First-principles data

tin dioxide (SnO<sub>2</sub>) [C2/m] was studied in DFT-HSE06, where its cell volume per atom equals 14.0 A^3/atom. Experimentally, SnO2 (P42/mnm) has a volume of 11.92 Å³/atom (diffraction).
Within PET-OMAD-S+D3(BJ) (machine-learned potential), orthorhombic tridymite (silica) [C222<sub>1</sub>] (-0.8% [100] uniaxial strain) is found to have a cell volume per atom of 14.2 A^3/atom. When unstrained SiO2 (C2221) is measured, the volume is 15.08 Å³/atom (diffraction).
AuPdSi<sub>2</sub>Sr [I-4m2] was studied in r2SCAN+SOC, where its cell volume per atom equals 19.0 A^3/atom.
Within r2SCAN+SOC, rubidium tellurite (Rb<sub>2</sub>TeO<sub>3</sub>) [P321] ((0001) plane strained biaxially by -1.5%) is found to have a cell volume per atom of 22.5 A^3/atom. Experimentally, unstrained Rb2TeO3 (C2/m) has a volume of 22.73 Å³/atom (diffraction).
Within DFT-HSE06, Ga<sub>2</sub>GeTe [I-42d] is found to have a cell volume per atom of 26.8 A^3/atom.
lutetium tantalate (LuTaO<sub>4</sub>) [I4<sub>1</sub>/a] was studied in DFT-PBEsol, where its cell volume per atom equals 11.7 A^3/atom. Experiment gives LuTaO4 (P2/c) a volume of 11.92 Å³/atom (diffraction).
Within DFT-PBEsol, CoMn<sub>3</sub>Ni<sub>4</sub> [P4/mmm] (+1.6% [110] uniaxial strain) (remark: not the ground state) is found to have a cell volume per atom of 10.5 A^3/atom.
Pb3Sn2S4Se [R3m] (-1.6% biaxial strain in the (0001) plane) was studied in DFT-PBEsol, where its cell volume per atom equals 25.0 A^3/atom.
Within SevenNet-l3i5 (machine-learned potential), As<sub>3</sub>In<sub>4</sub>N [Pmm2] is found to have a cell volume per atom of 25.2 A^3/atom.
CHf<sub>2</sub>N<sub>4</sub> [P-3m1] was studied in DFT-PBEsol, where its cell volume per atom equals 12.1 A^3/atom.
Within DFT-PBEsol, bismuth oxysulfide (Bi<sub>2</sub>O<sub>2</sub>S) [Pnnm] (under an applied pressure of 16 GPa) is found to have a cell volume per atom of 15.3 A^3/atom.
MoN<sub>4</sub>Ta<sub>2</sub>W [Pmm2] was studied in TM, where its cell volume per atom equals 10.5 A^3/atom.
Within DFT-PBEsol, AsCaCdPSr [Cmc2<sub>1</sub>] is found to have a cell volume per atom of 24.8 A^3/atom.
Within Stillinger-Weber (force field), Hg<sub>3</sub>SSe<sub>2</sub> [Imm2] is found to have a cell volume per atom of 27.1 A^3/atom.
Within SCAN, zinc-blende ZnSe [F-43m] (+0.5% uniaxial strain along [110]) is found to have a cell volume per atom of 22.4 A^3/atom. Measurements on unstrained ZnSe (F-43m) find a volume of 22.55 Å³/atom (diffraction).
Within MACE-MPA-0 (machine-learned potential), CaO<sub>6</sub>Sr<sub>5</sub> [C2/m] is found to have a cell volume per atom of 17.0 A^3/atom.
Within SevenNet-0 (machine-learned potential), BaIn<sub>3</sub>Ru [Pm-3m] is found to have a cell volume per atom of 29.0 A^3/atom.
Cu6BSn2 [Fm-3m, #225] was studied in GAM, where its cell volume per atom equals 14.2 A^3/atom.
Within rVV10, NiPtTe<sub>4</sub> [P2/m] is found to have a cell volume per atom of 25.3 A^3/atom.
Within HSE06+D3(BJ), LaY3TeSe3At4 [Cm] is found to have a cell volume per atom of 34.9 A^3/atom.
SbSe<sub>4</sub>Y [P-1] (under an applied pressure of 0.5 GPa) was studied in r2SCAN+D3(BJ), where its cell volume per atom equals 28.5 A^3/atom.
lithium iodide (LiI) [P-3m1] (+1% [1-100] uniaxial strain) was studied in r2SCAN+D3(BJ), where its cell volume per atom equals 32.0 A^3/atom. As measured, unstrained LiI (Fm-3m) has a volume of 27.00 Å³/atom (diffraction).
In2Ti2O7 [C2/m] (-3% biaxial strain in the (001) plane) was studied in DFT-r2SCAN, where its cell volume per atom equals 13.3 A^3/atom.
SiTaTi [I4/mmm] was studied in r2SCAN+SOC, where its cell volume per atom equals 15.5 A^3/atom.
indium(I) selenide (In<sub>2</sub>Se) [P-3m1] was studied in HSEsol, where its cell volume per atom equals 26.5 A^3/atom.
Within PET-MAD-S 1.6 (machine-learned potential), Si2GeSn [R3m] (+1.6% biaxial strain in the (0001) plane) is found to have a cell volume per atom of 24.7 A^3/atom.
Al<sub>2</sub>Lu<sub>6</sub>O [Fm-3m] was studied in DFT-HSE06, where its cell volume per atom equals 22.7 A^3/atom.
Au<sub>2</sub>BiSbSr<sub>2</sub> [P-4m2] was studied in MACE-MPA-0 (machine-learned potential), where its cell volume per atom equals 30.2 A^3/atom.
Within r2SCAN0, alpha-zinc pyrovanadate (-0.5% [001] uniaxial strain) is found to have a cell volume per atom of 13.0 A^3/atom. In the lab, unstrained Zn2V2O7 (C2/m) shows a volume of 12.71 Å³/atom (diffraction).
Within DFT-r2SCAN, CCoCuLa<sub>2</sub> [P4/mmm] is found to have a cell volume per atom of 20.3 A^3/atom.
Al<sub>3</sub>Ru<sub>4</sub>W [I4/mmm] (-1.5% [100] uniaxial strain) was studied in r2SCAN+D3(BJ), where its cell volume per atom equals 13.4 A^3/atom.
Within r2SCAN+SOC, BaNiSn3 [I4mm] is found to have a cell volume per atom of 25.6 A^3/atom.